{"formula": "NaLiNb₂O₆", "sg": "R3", "case": "neutral Na antisite on the Li site (Na(Li)), supercell size: 40 atoms", "xc": "HSE06@PBE", "calculated widest band gap in the vicinity of the Fermi level [eV]": 6.039, "calculated electronic gap between occupied and empty levels [eV]": 6.039}
{"formula": "WMoS4", "sg": "P-6m2", "xc": "LAK", "calculated widest band gap in the vicinity of the Fermi level [eV]": 0.999, "calculated electronic gap between occupied and empty levels [eV]": 0.999, "measured": "WMoS4 (alloy, P63/mmc): band gap 1.4 eV (photoluminescence at ambient conditions)"}
{"formula": "tetragonal Sr₂NiMoO₆", "xc": "PW91", "calculated widest band gap in the vicinity of the Fermi level [eV]": 0.738, "calculated electronic gap between occupied and empty levels [eV]": 0.738, "measured": "Sr2NiMoO6 (I4/m): band gap 2.1 eV (nanostructure, optical absorption)"}
{"formula": "NaMgAs", "sg": "P4/nmm", "case": "Se atom occupying an As lattice site (Se(As)), 1 out of 8", "xc": "GGA-PBE", "calculated widest band gap in the vicinity of the Fermi level [eV]": 0.777, "calculated electronic gap between occupied and empty levels [eV]": 0.000}
{"formula": "GaP", "sg": "I4̄m2", "case": "Al atom occupying a Ga lattice site (Al(Ga)), +2.4% (001) epitaxial strain, dopant fraction 1/16", "xc": "DFT-LDA", "calculated widest band gap in the vicinity of the Fermi level [eV]": 1.116, "calculated electronic gap between occupied and empty levels [eV]": 1.116, "measured": "undoped GaP (zincblende, F-43m): band gap 2.27 eV (300 K, indirect)"}
{"formula": "Ga₃AlP₃As", "sg": "R3m", "xc": "HSE06@PBE", "calculated widest band gap in the vicinity of the Fermi level [eV]": 1.962, "calculated electronic gap between occupied and empty levels [eV]": 1.962}
{"formula": "HfSTe", "case": "neutral missing Te atom (v(Te)) in a sheet, with +2% equibiaxial in-plane strain applied to a 36-atom cell", "xc": "GGA-PBEsol", "calculated widest band gap in the vicinity of the Fermi level [eV]": 0.559, "calculated electronic gap between occupied and empty levels [eV]": 0.000}
{"formula": "SnGeO4", "sg": "P2/c", "case": "N substituting for O (next to 1 Ge and 2 Sn), 1 in 16", "xc": "HSE", "calculated widest band gap in the vicinity of the Fermi level [eV]": 3.265, "calculated electronic gap between occupied and empty levels [eV]": 3.265, "total spin magnetic moment of the cell [μB]": 1, "largest atomic spin magnetic moment [μB]": 0.666}
{"formula": "ordered In₀.₅Al₀.₅N", "sg": "I4̄2d", "case": "Pb atom occupying an In lattice site (Pb(In)), biaxially strained by +1.2% in the ordered crystal's own (001) plane, 1 out of 8", "xc": "HSE", "calculated widest band gap in the vicinity of the Fermi level [eV]": 1.464, "calculated electronic gap between occupied and empty levels [eV]": 0.000, "measured": "In0.5Al0.5N (alloy, wurtzite, P63mc): optical gap 2.56 eV (film, sputtered on sapphire, degenerate n-type 10^20-10^21 cm-3, Burstein-Moss shifted)"}
{"formula": "MgZn₂O₃", "sg": "P3m1", "case": "Y atom occupying a Mg lattice site (Y(Mg)) (site 1 of 2), 1 out of 6", "xc": "r²SCAN", "calculated widest band gap in the vicinity of the Fermi level [eV]": 1.400, "calculated electronic gap between occupied and empty levels [eV]": 0.000, "measured": "MgZn2O3 (alloy, P63mc): band gap 3.99 eV (film, optical transmission)"}
{"formula": "ordered Hf₀.₅Zr₀.₅O₂", "sg": "P4̄m2", "case": "Bi atom occupying a Hf lattice site (Bi(Hf)), x_Bi = 25%", "xc": "GGA-PBE", "calculated widest band gap in the vicinity of the Fermi level [eV]": 3.178, "calculated electronic gap between occupied and empty levels [eV]": 0.232}
{"formula": "Ga₂AlP₂As", "sg": "Cm", "xc": "HSE06@PBE", "calculated widest band gap in the vicinity of the Fermi level [eV]": 2.233, "calculated electronic gap between occupied and empty levels [eV]": 2.233}
{"formula": "BaSrNBr", "sg": "R3m", "xc": "PBE0", "calculated widest band gap in the vicinity of the Fermi level [eV]": 3.244, "calculated electronic gap between occupied and empty levels [eV]": 3.244}
{"formula": "CaMg₃H₈", "sg": "Immm", "case": "neutral missing Mg atom (v(Mg)) (site 1 of 2), supercell size: 24 atoms", "xc": "r²SCAN", "calculated widest band gap in the vicinity of the Fermi level [eV]": 0.830, "calculated electronic gap between occupied and empty levels [eV]": 0.830}
{"formula": "SnGe₃Se₂Te₂", "sg": "P1", "case": "neutral missing Ge atom (v(Ge)) (site 3 of 3), supercell size: 32 atoms", "xc": "GGA-PBEsol", "calculated widest band gap in the vicinity of the Fermi level [eV]": 0.339, "calculated electronic gap between occupied and empty levels [eV]": 0.000}
{"formula": "3C-AlN", "case": "Si atom occupying a N lattice site (Si(N)), 1 out of 27", "xc": "r²SCAN", "remark": "doubtful", "calculated widest band gap in the vicinity of the Fermi level [eV]": 1.420, "measured": "undoped AlN (zincblende, F-43m): band gap 5.4 eV (0 K)"}
{"formula": "ordered GaP₀.₅As₀.₅", "sg": "R3m", "case": "S atom occupying an As lattice site (S(As)) (site 2 of 2), 1 out of 8", "xc": "r²SCAN+rVV10", "calculated widest band gap in the vicinity of the Fermi level [eV]": 1.059, "calculated electronic gap between occupied and empty levels [eV]": 0.000, "measured": "undoped GaP0.5As0.5 (alloy, F-43m): band gap 2.0 eV (300 K)"}
{"formula": "chalcopyrite LiInTe₂", "xc": "GGA-PBEsol", "calculated widest band gap in the vicinity of the Fermi level [eV]": 1.468, "calculated electronic gap between occupied and empty levels [eV]": 1.468, "measured": "band gap 1.46 eV (chalcopyrite)"}
{"formula": "Ge₂SiN₄", "sg": "Pm", "case": "O atom occupying a N lattice site (O(N)) (site 2 of 8), x_O = 6.25%", "xc": "AM05", "calculated widest band gap in the vicinity of the Fermi level [eV]": 2.353, "calculated electronic gap between occupied and empty levels [eV]": 0.000}
{"formula": "WSeTe", "sg": "P3m1", "case": "Bi atom occupying a Te lattice site (Bi(Te)) (site 4 of 4), x_Bi = 8.33%", "xc": "PBE+D3(BJ)", "remark": "doubtful: the moment doesn't fit the electron count, so bands are partly filled on this k-mesh", "calculated widest band gap in the vicinity of the Fermi level [eV]": 0.462, "calculated electronic gap between occupied and empty levels [eV]": 0.000}
{"formula": "Zn2Mn3O8", "sg": "P63mc", "case": "neutral O vacancy (next to 2 Mn and 1 Zn), 26-atom cell", "xc": "HSE03", "calculated widest band gap in the vicinity of the Fermi level [eV]": 0.499, "calculated electronic gap between occupied and empty levels [eV]": 0.436, "total spin magnetic moment of the cell [μB]": 20, "largest atomic spin magnetic moment [μB]": 3.615}
{"formula": "ordered AlSe₀.₇₅S₀.₂₅", "sg": "P3m1", "case": "Si atom occupying an Al lattice site (Si(Al)) (site 2 of 4), 1 out of 16", "xc": "PBE+D3(BJ)", "calculated widest band gap in the vicinity of the Fermi level [eV]": 1.082, "calculated electronic gap between occupied and empty levels [eV]": 0.000}
{"formula": "ordered Ge₀.₅Si₂.₅N₄", "sg": "Pm", "case": "Al atom occupying a Si lattice site (Al(Si)) (site 4 of 5), x_Al = 10%", "xc": "HSEsol", "calculated widest band gap in the vicinity of the Fermi level [eV]": 4.936, "calculated electronic gap between occupied and empty levels [eV]": 0.000, "largest atomic spin magnetic moment [μB]": 0.244}
{"formula": "zincite (ZnO)", "case": "N atom occupying an O lattice site (N(O)), x_N = 6.25%", "xc": "GGA-PBE", "calculated widest band gap in the vicinity of the Fermi level [eV]": 0.661, "calculated electronic gap between occupied and empty levels [eV]": 0.000, "measured": "undoped ZnO (P63mc): band gap 3.2 eV (bulk)"}